| Compound | Symmetry | Case | Functional | Remark | Result | measured |
|---|---|---|---|---|---|---|
| MgHgO2 | R-3m | at 8 GPa | HSE06 | - | calculated direct band gap 3.556 eV | - |
| Zr$_{2}$LuY$_{3}$P$_{6}$ | Amm2 | - | PET-OMat-S (machine-learned potential) | - | shear modulus (VRH average) 63.40 GPa; Hill-averaged Young's modulus 156.1 GPa; highest Γ-point phonon frequency of the simulation cell 324.6 1/cm; excess enthalpy over a mechanical mixture of I4/mmm Y$_{2}$ZrP$_{3}$ and I4/mmm Lu$_{2}$ZrP$_{3}$ 2.639 meV per atom; Poisson's ratio from the Hill-averaged bulk and shear moduli 0.231; v$_{L}$ (polycrystal) 5.811 km s⁻¹ | - |
| FeSi-type AlPt | - | under biaxial strain of +1.6% in the (111) plane, other dimensions fixed | SCAN | - | D(E) averaged from about 0.2 eV below to about 0.2 eV above E$_{F}$ 0.200 states/eV per atom | - |
| InTl$_{2}$K$_{3}$O$_{6}$ | C2/m | - | r²SCAN+D3(BJ)-ATM | - | electron effective mass m* 0.33 m_e | - |
| BiMg$_{2}$AsP$_{2}$ | P1 | - | SCAN+rVV10 | doubtful | hole effective mass m$_{h}$* harmonically averaged over directions 0.229 m_e | - |
| YFCl$_{2}$ | P6$_{3}$/mmc | - | LDA | - | lowest optical-branch frequency at the BZ center (negative for an imaginary mode) 28.76 1/cm | - |
| AlSc$_{2}$N$_{3}$ | P$\bar{3}$m1 | ε$_{biax}$ = -1.5% in the (0001) plane | evGW0@PBEsol | - | calculated bandgap energy 1.6 eV | - |
| Ba$_{2}$TlNaBr$_{6}$ | R3 | - | GGA-PBEsol | - | elastic stiffness constant C$_{33}$ 16.65 GPa; elastic stiffness constant C$_{44}$ 5.46 GPa; Poisson's ratio from the Hill-averaged bulk and shear moduli 0.385; v$_{L}$ (polycrystal) 2.277 km s⁻¹; aggregate shear-wave velocity V$_{S}$ 0.984 km s⁻¹; θ$_{D}$ from the mean sound velocity 98.05 K | - |
| tantalum carbide | Cmcm | - | PET-MAD-S 1.6 (machine-learned potential) | - | lowest optical-branch frequency at the BZ center (negative for an imaginary mode) 137.1 1/cm | - |
| cubic perovskite BaMoO3 | Pm-3m | -3% uniaxial strain along [111] | LDA | - | D(E) averaged from about 0.2 eV below to about 0.2 eV above E$_{F}$ 0.375 states/eV per atom | - |
| In$_{2}$CuAgSe$_{2}$S$_{2}$ | P1 | - | HSE06 | - | electron effective mass m* 0.12 m_e | - |
| Ni$_{2}$LaMgAs$_{2}$ | P$\bar{3}$m1 | - | SevenNet-0 (machine-learned potential) | without LO-TO splitting | highest optical phonon frequency at Γ 245 1/cm | - |
| W2Al | I4/mmm | - | GGA-PBEsol | - | volume 15 Å³ per atom | - |
| Ge$_{7}$STe$_{6}$ | R$\bar{3}$m | - | GGA-PBEsol | - | bulk modulus B 57 GPa | - |
| Y6NbS12 | R-3 | - | MACE-MPA-0 (machine-learned potential) | without LO-TO splitting | highest optical phonon frequency at Γ 338 1/cm | - |
| NiNb$_{5}$ | Cmmm | ε$_{biax}$ = +1% in the (001) plane | MACE-MPA-0 (machine-learned potential) | - | volume 17 Å³ per atom | unstrained NiNb5 (Fd-3m): volume 16.44 Å³/atom (diffraction) |
| MoWZn$_{2}$N$_{4}$ | P$\bar{6}$m2 | - | r²SCAN-L | - | hole effective mass m$_{h}$* harmonically averaged over directions 0.779 m_e | - |
| Rb$_{4}$Br$_{2}$IClF$_{4}$ | Amm2 | - | r²SCAN | - | theoretical density 3.754 g/cm^3; mean distance to the closest neighbouring atom 2.558 Å; unit cell dimension a 5.709 Å; cell parameter along the b axis 5.727 Å; unit-cell edge length c 20.02 Å; Rb-site bond length averaged over the 5 nearest neighbours 2.854 Å | - |
| PtRbO$_{6}$Cl | P312 | - | GGA-PBEsol | - | volume 15 Å³ per atom | - |
| AlB3N3As | R3m | - | PET-OMAD-S (machine-learned potential) | - | lowest optical-branch frequency at the BZ center (negative for an imaginary mode) 115.6 1/cm | - |
| AlLaSeS | Pm | - | GGA-PBEsol | - | lowest optical-branch frequency at the BZ center (negative for an imaginary mode) 114.1 1/cm | - |
| CoPt5Fe2 | I4/mmm | - | GGA-PBEsol | - | volume 14 Å³ per atom | - |
| ZrTa2C | Cmmm | - | HSE06 | without LO-TO splitting | highest optical phonon frequency at Γ 759 1/cm | - |
| CsRb2ScP2O8 | P-3m1 | - | GGA-PBEsol | - | volume 15 Å³ per atom | - |
| LaHBr$_{2}$ | R3m | - | optB88-vdW | - | bulk modulus B 28 GPa | - |
| ZnMgSSe | P4/mmm | - | RPA@r²SCAN | - | formation energy from the elements -1.2 eV/atom | - |
| orthorhombic ruthenium diboride | - | ε$_{biax}$ = -0.5% in the (010) plane | GGA-PBEsol | - | D(E) averaged from about 0.2 eV below to about 0.2 eV above E$_{F}$ 0.209 states/eV per atom; directionally averaged bare plasma frequency 3.600 eV; (ρλ)_avg over directions 19.51 10⁻¹⁶ Ω m²; E$_{strained}$ − E$_{unstrained}$ 0.876 meV per atom; mean in-plane stress σ$_{∥}$ (positive = tensile) -3.237 GPa | - |
| Au$_{3}$Mg | I4/mmm | - | MACE-MPA-0 (machine-learned potential) | - | volume 18 Å³ per atom | Au3Mg (Cmcm): volume 16.92 Å³/atom (diffraction) |
| Al$_{3}$CoRu$_{2}$ | P4/mmm | - | GGA-PBEsol | without LO-TO splitting | highest optical phonon frequency at Γ 387 1/cm | - |
| Cd5HgS4Se2 | P-3m1 | - | r²SCAN | - | lowest optical-branch frequency at the BZ center (negative for an imaginary mode) -126.0 1/cm | - |
| HgGeS | P3m1 | - | r²SCAN+rVV10 | - | formation energy from the elements -0.2 eV/atom | - |
| CsLaIn2I6 | R3, no. 146 | - | LDA | - | bulk modulus B 12 GPa | - |